According to GGA-PBEsol, L12 Pd<sub>3</sub>Fe has a density of states within about 0.2 eV of the Fermi level of 0.903 states/eV per atom, a mean Fermi velocity of 3.009 10⁵ m/s, a spin polarisation near the Fermi level of -45.99 %, a shear modulus (Hill average) of 79.08 GPa, a Young's modulus (Hill average) of 209.6 GPa and an elastic constant C11 of 265.0 GPa. In the lab, Pd3Fe (Pm-3m) shows a C11 of 206 GPa (L12 ordered (Cu3Au type), 80 K).

According to GGA-PBEsol, Mg2AsI (R3m) (-1.5% uniaxial strain along [11-20]) has a calculated smallest direct gap of 0.602 eV.

According to r2SCAN meta-GGA, a 2D slab of ZrSnS<sub>2</sub>Se<sub>2</sub> has an electron affinity of 6.20 eV.

At the MACE-MPA-0 (machine-learned potential) level, Li<sub>2</sub>PdGa (F-43m, No. 216) (remark: without LO-TO splitting) shows a top optical phonon of 379 cm⁻¹.

According to PET-OMat-S (machine-learned potential), ordered Mo<sub>5</sub>Ge<sub>1.5</sub>Si<sub>1.5</sub> (Fmm2, No. 42) ([100] axis strained uniaxially by -3.6%) has a volume of 14.6 Å³ per atom.

According to DFT-LDA, a sheet of GeSe (+2.25% biaxial strain in its plane) has a mean distance to the nearest neighbour of 2.544 Å, a height between the outermost atoms of 2.725 Å, a shortest distance from Se to its first shell of neighbours of 2.544 Å and a longest distance from Se to its first shell of neighbours of 2.604 Å.

According to GGA-PBE, spinel CdIn<sub>2</sub>O<sub>4</sub> ([110] axis strained uniaxially by +1.5%) has an energy relative to the unstrained cell of 1.184 meV/atom and a uniaxial stress, positive in tension of 1.843 GPa.

At the GGA-PBE level, tetragonal SrTiO<sub>3</sub> (biaxially strained by -3.6% in the (001) plane) shows a lattice constant a of 5.363 Å, a lattice constant c of 8.134 Å, a density of 5.208 g/cm³, a mean distance to the nearest neighbour of 2.075 Å, a shortest distance from Sr to its first shell of neighbours of 2.578 Å and a longest distance from Sr to its first shell of neighbours of 3.002 Å. In experiments on unstrained SrTiO3 (I4/mcm), a = 5.511, c = 7.796 Å (diffraction). In experiments on unstrained SrTiO3 (phase not stated), the density is 5110 kg/m³ (single crystal, cubic m3m).

According to PBEsol+SOC, Ga4PAs3 (Amm2) (+1.5% biaxial strain in the (001) plane) has a mean electron mass of 0.04 electron masses. Experimentally, GaP0.25As0.75 (alloy, F-43m) has an electron mass of 0.15 m_e (5.7e+18 carriers per cm³, 300 K, n-type, reflectivity and Faraday rotation).

According to GW (G0W0@PBE), HgZnSSe (Pmm2) has a calculated smallest direct gap of 0.704 eV.

At the DFT-LDA level, ordered InP<sub>0.2</sub>As<sub>0.8</sub> (I-4m2, No. 119) ([110] axis strained uniaxially by +3%) shows a volume of 27.3 Å³ per atom.

According to DFT-LDA, WSnSe<sub>4</sub> (P-6m2, No. 187) (+2.4% biaxial (0001) strain at constant perpendicular cell length) has a density of states within about 0.2 eV of the Fermi level of 0.300 states/eV per atom and a mean in-plane stress, positive in tension of 3.799 GPa.

According to PET-OMat-S (machine-learned potential), CsPbF3 (Pm-3m) (on the lattice of CsCaF3) has a lowest optical phonon at the zone centre (negative if imaginary) of -128.9 cm⁻¹.

According to SevenNet-l3i5 (machine-learned potential), HfTi<sub>2</sub>N<sub>3</sub> (P2<sub>1</sub>/m, No. 11) has a shear modulus (Hill average) of 130.9 GPa, a Young's modulus (Hill average) of 337.6 GPa, a highest zone-centre vibration of the computed cell of 558.8 cm⁻¹, an energy relative to the P2/m order of -7.838 meV/atom, a Poisson's ratio (Hill average) of 0.289 and a longitudinal speed of sound in a polycrystal of 7.227 km/s.

At the GGA-PBEsol level, ZnScZr2 (Pmm2) (at 6 GPa) shows a density of states within about 0.2 eV of the Fermi level of 0.990 states/eV per atom.

At the Stillinger-Weber (force field) level, ordered CdS<sub>0.25</sub>Se<sub>0.5</sub>Te<sub>0.25</sub> (Pm, No. 6) (+2.25% biaxial (010) strain at constant perpendicular cell length) shows an energy relative to the unstrained cell of 10.79 meV/atom and a mean in-plane stress, positive in tension of 2.615 GPa.

At the PW91 level, cubic Laves phase LuAl<sub>2</sub> shows a lowest optical phonon at the zone centre (negative if imaginary) of 111.8 cm⁻¹.

According to HSE06@PBE, orthorhombic BiF<sub>3</sub> has a calculated band gap of 5.97 eV.

At the r2SCAN+rVV10 level, C (Fd-3m, No. 227) (at a pressure of 1.5 GPa) shows a volume of 5.6 Å³ per atom. Experiment gives C (Fd-3m) at ambient pressure a volume of 5.67 Å³/atom (323 K, diffraction).

At the PBE+U level, Mg4FeGaO7 (P63/mmc) shows an energy of formation of -2.59 eV per atom.

At the DFT-LDA level, Sr<sub>2</sub>MnFeO<sub>6</sub> (P4/mmm, No. 123) shows a density of states within about 0.2 eV of the Fermi level of 0.370 states/eV per atom, a spin polarisation near the Fermi level of 37.81 % and a largest spin moment on one atom of 2.756 μB.

According to GGA-PBE, AgPd<sub>6</sub>AuSn<sub>4</sub> (P-3m1, No. 164) has an energy of formation of -0.40 eV per atom.

At the HSE06 hybrid DFT level, ordered Mg<sub>0.25</sub>Cd<sub>0.5</sub>Zn<sub>0.25</sub>O (P3m1, No. 156) (biaxially strained by +1.2% in the (10-10) plane) shows a calculated smallest direct gap of 1.463 eV.

At the MACE-MPA-0 (machine-learned potential) level, Mn2SeSO8 (Amm2) shows a lowest optical phonon at the zone centre (negative if imaginary) of 78.93 cm⁻¹.

At the GFN1-xTB (tight binding) level, Sn5Si3 (P-43m) shows a volume of 29.0 Å³ per atom.

At the DFT-LDA level, ZrSnS4 (P2/m) (-1% uniaxial strain along [001]) shows a calculated band gap of 0.00 eV.

At the GGA-PBEsol level, Pb<sub>2</sub>TiSnO<sub>6</sub> (P4mm, No. 99) ([001] axis strained uniaxially by +0.5%) shows a mean transverse strain of -0.150 %.

According to revPBE, Lu<sub>3</sub>Sc<sub>5</sub>Se (P-62m, No. 189) has a density of states within about 0.2 eV of the Fermi level of 1.210 states/eV per atom.

According to GGA-PBEsol, Ag11CuSn4 (Amm2) has a density of states within about 0.4 eV of the Fermi level of 0.260 states/eV per atom.

According to GGA-PBEsol, anatase-type SnO<sub>2</sub> (I4<sub>1</sub>/amd, No. 141) (biaxially strained by -1.5% in the (100) plane) has an energy relative to the unstrained cell of 6.470 meV/atom and a mean in-plane stress, positive in tension of -4.853 GPa.

At the MACE-MPA-0 (machine-learned potential) level, KScZr<sub>2</sub>O<sub>6</sub> (Amm2, No. 38) shows a bulk modulus of 121 GPa.

At the MACE-MPA-0 (machine-learned potential) level, CdMnTe<sub>2</sub> (Cm, No. 8) ([010] axis strained uniaxially by +1.2%) shows a volume of 35.0 Å³ per atom.